Calculated properties

Crystal & Space group & System & Functional & Calculated bandgap energy [eV] & observed \\
\hline
monoclinic Ag₂In₅ & C2/m & (100)-oriented surface, slab thickness = 10.0 Å & GGA-PBE & 0.00 & - \\
cubic Ga₄Sb₃P & P4̄3m & - & LAK & 0.34 & - \\
cubic Si₃Ge₅ & P4̄3m & - & HSE06@PBE & 0.93 & - \\
ZnO & P42/mnm & - & HSE06@PBE & 2.48 & ZnO (P63mc): band gap = 3.4 eV (0 K) \\
zinc-blende GaAs & F-43m & (110) surface, 16.3 Å film & revPBE+D3 & 0.89 & bulk GaAs (cubic, F-43m): band gap = 1.42 eV (direct) \\
tetragonal SrMoO₄ & - & (001)-oriented surface, slab thickness = 12.2 Å & HSE06@PBE & 5.47 & - \\
α-cristobalite SiO2 & P43212 & (100) surface, 5.0 Å film & r²SCAN+D3(BJ) & 6.51 & bulk SiO2 (amorphous, fused silica): band gap = 9.0 eV (298 K) \\
rock-salt CaSe & - & - & GGA-PBEsol & 1.88 & band gap = 3.85 eV \\